1. graphite (C) (P63/mmc), +1% uniaxial strain along [1-100]: GFN1-xTB (tight binding) V/N 8.6 Å³/atom [expt.: unstrained C (P63/mmc): volume 8.82 Å³/atom (diffraction)]
2. InAlAsSb (Pmm2, orthorhombic), at a pressure of 1 GPa: r2SCAN meta-GGA V/N 28.3 Å³/atom
3. PbTe3 (P4/mmm, tetragonal): SCAN V/N 32.9 Å³/atom
4. MgSiAsP (I2_12_12_1, orthorhombic): DFT-LDA V/N 21.6 Å³/atom